hexagonal NbIr₃ in P6₃/mmc
functional: AM05
V/N: 14.6 Å³ per atom
experiment: NbIr3 (Pm-3m): volume = 14.72 Å³/atom (diffraction)

rhombohedral Zn₃Ga₂Se₆ in R3, S substituting for Se (site 1 of 4), site fraction 1/18
functional: DFT-PBEsol
energy of substitution: -0.30 eV

Zr4CoAg in P4/mcc, (101) surface, 4.1 Å film
functional: HISS
calculated bandgap: 0.00 eV

triclinic H₂CuFe₂As₂O₁₀ in P1̄, neutral O monovacancy (next to 1 As and 1 Fe), 34 atoms/cell
functional: r2SCAN+rVV10
remark: not the ground state
total spin magnetic moment of the cell: 22 μ_B
maximum local spin moment: 4.038 μ_B

orthorhombic Mg₅Sc₃ in Cmmm, Nb substituting for Sc (14-fold site), site fraction 1/12
functional: optPBE-vdW
remark: doubtful: it includes the strain energy of another functional's geometry
energy of substitution: 1.18 eV

monoclinic Sn₅Se₅S in C2/m, (100)-oriented surface, 12.2 Å thick film
functional: HSE12s
calculated bandgap: 0.00 eV

tetragonal Ca₂AgAl₇ in P4̄m2, Cd substituting for Ag, site fraction 1/4
functional: DFT-PBEsol
energy of substitution: 0.28 eV

monoclinic Zr₂CoGe₂ in C2/m, Hf substituting for Zr (15-fold site), 8.33% Hf-doped
functional: DFT-PBEsol
remark: doubtful: the cells may differ in a second way, such as a distortion that only some of them made, so their differences needn't come from the stated change
DOS near E_F (about ±0.4 eV): 0.664 states/eV per atom

orthorhombic SrPtZn in Pnma, (010)-oriented surface, 8.9 Å thick film
functional: DFT (LDA)
remark: doubtful: it includes the strain energy of another functional's geometry
surface energy σ: 1.05 J/m^2

epsilon-Ti2N in P42/mnm
functional: DFT-PBEsol
V/N: 12.0 Å³ per atom
experiment: volume = 12.37 Å³/atom (diffraction)

Ta2RuPt in C2/m, (001) surface, 4.8 Å film
functional: HISS+SOC
work function Φ: 4.88 eV

monoclinic WMo₄S₄Se₆ in Cm, 2D form, 1 monolayer
functional: r2SCAN+D3(BJ)
ΔE_f: -0.77 eV atom⁻¹

orthorhombic GeSi₃C₃Sn in Amm2, As substituting for C (4-fold site), site fraction 1/12
functional: SevenNet-0 (machine-learned potential)
energy of substitution: 0.99 eV

Mg7InSn2 in I4/mmm
functional: rev-vdW-DF2
DOS near E_F (about ±0.4 eV): 0.279 states/eV per atom

monoclinic Ba₂Pt₂In in C2/c, (010)-oriented surface, 6.2 Å thick film
functional: r2SCAN+SOC
calculated bandgap: 0.00 eV

orthorhombic LaCo₂Zn₅ in Immm, (010)-oriented surface, 7.2 Å thick film
functional: DFT (r2SCAN)
remark: doubtful
DOS near E_F (about ±0.2 eV): 0.571 states/eV per atom